| crystal | symmetry | case | method | remark | result | experiment |
|---|---|---|---|---|---|---|
| tungsten sulfide selenide (WSeS) | C2/m | - | r2SCAN+rVV10 | - | calculated maximum bandgap in the neighbourhood of the Fermi energy 0.965 eV; calculated energy gap between occupied and unoccupied states 0.965 eV | WSeS (P3m1): optical gap = 1.9 eV (film, 1 layer, 0 K, photoluminescence) |
| Ba2AgSb | Fm-3m | (110) surface, 5.8 Å film | PBEsol | doubtful | work function φ 2.64 eV | - |